Calculated properties

## tetragonal Rb₃NiF₇ [P4/mbm, no. 127], sulfur on the fluorine site (SF) (6-fold site), 1 in 28
DFT (PBEsol) results
remark: doubtful: two programs disagree under PBEsol
largest spin moment on one atom: 1.186 μB

## tetragonal MnAu₄Ag [P4/mmm, no. 123], (101) surface, 9.4 Å film
vdW-DF-C09 results
remark: not the ground state
largest spin moment on one atom: 4.092 μB

## orthorhombic YVO₃ [Pnma, no. 62], (001) surface, 7.8 Å film
hybrid DFT (HSE06) results
largest spin moment on one atom: 1.645 μB

## orthorhombic Rb₂Co₂NiS₄ [Fmmm, no. 69], (110) surface, 4.9 Å film
hybrid DFT (HSE06) results
largest spin moment on one atom: 1.959 μB

## rhombohedral PtNi₃O₆ [R3, no. 146]
DFT (PBEsol) results
largest spin moment on one atom: 1.258 μB

## CuVO3 [Cm], (010) surface, 7.8 Å film
DFT (r2SCAN) results
largest spin moment on one atom: 0.785 μB

## tetragonal Rb₂MgMnF₆ [P4/mmm, no. 123]
DFT (r2SCAN) results
remark: not the ground state
largest spin moment on one atom: 4.404 μB

## tetragonal KGdTe₄ [P4/nbm, no. 125], (100) surface, 6.7 Å film
DFT (PBEsol) results
largest spin moment on one atom: 6.968 μB

## cubic Eu₂RuH₆ [Fm3̄m, no. 225]
DFT (r2SCAN) results
largest spin moment on one atom: 6.548 μB

## Rb2NaCrF6 [Fm-3m], (110) surface, 8.9 Å film
hybrid DFT (HSE06) results
largest spin moment on one atom: 2.579 μB

## β-Ni₂P₂O₇, (110) surface, 14.9 Å film
sX-LDA results
remark: not the ground state
largest spin moment on one atom: 1.855 μB

## trigonal GaAl₃PAs₃ [P3m1, no. 156], neutral arsenic vacancy (VAs) (next to 3 Al and 1 Ga), 32-atom cell
TASK results
largest spin moment on one atom: 0.114 μB

## tetragonal HgCoC₄N₄Se₄ [I4̄, no. 82]
DFT (PBEsol) results
largest spin moment on one atom: 2.250 μB

## HoOH [F-43m], (110) surface, 3.7 Å film
HISS results
largest spin moment on one atom: 3.921 μB

## rhombohedral RuTlF₆ [R3̄m, no. 166], (112̄0) surface, 11.5 Å film
hybrid DFT (HSE06) results
largest spin moment on one atom: 2.272 μB

## tetragonal La₂MoO₅ [I4/m, no. 87], antimony on the molybdenum site (SbMo), 1 in 4
DFT (r2SCAN) results
largest spin moment on one atom: 0.269 μB

## tetragonal Rb₃NiO₂ [P4₂/mnm, no. 136], (100) surface, 9.3 Å film
hybrid DFT (HSE06) results
largest spin moment on one atom: 0.943 μB

## rhombohedral Ba₄HfO₆ [R3̄c, no. 167], lanthanum on the barium site (LaBa) (6-fold site), 1 in 16
DFT (PBEsol) results
largest spin moment on one atom: 0.036 μB

## orthorhombic Cu₂MnSiS₄ [Pmn2₁, no. 31]
DFT (LDA) results
largest spin moment on one atom: 4.563 μB
experimental value: ordered moment = 4.1 μB (for Mn, 2 K, neutron powder diffraction)

## hexagonal PuCl₃ [P6₃/m, no. 176], (0001) surface, 4.2 Å film
LDA+U+SOC results
largest spin moment on one atom: 4.644 μB
largest orbital moment on one atom, in size: 3.814 μB

## tetragonal Cs₂CuMnI₆ [I4/mmm, no. 139]
hybrid DFT (HSE06) results
largest spin moment on one atom: 4.408 μB

## GdY3Sc4O12 [Pm]
PBEsol+SOC results
largest spin moment on one atom: 6.739 μB
largest orbital moment on one atom, in size: 0.017 μB
energy of mixing from GdScO3 and YScO3 in the Pnma structure: 0.341 meV/atom

## triclinic CoSb₂O₃Br₂ [P1̄, no. 2], freestanding sheet, 1 layer
hybrid DFT (HSE06) results
remark: not the ground state
largest spin moment on one atom: 2.687 μB

## trigonal CrSCl [P3m1, no. 156], freestanding sheet, 2 layers
rVV10 results
largest spin moment on one atom: 2.939 μB
magnetocrystalline anisotropy (positive for an easy axis): 0.020 meV/atom
magnetocrystalline anisotropy per area of the film (positive for an easy axis): 0.189 mJ/m²
orbital moment of the most magnetic element: -0.018 μB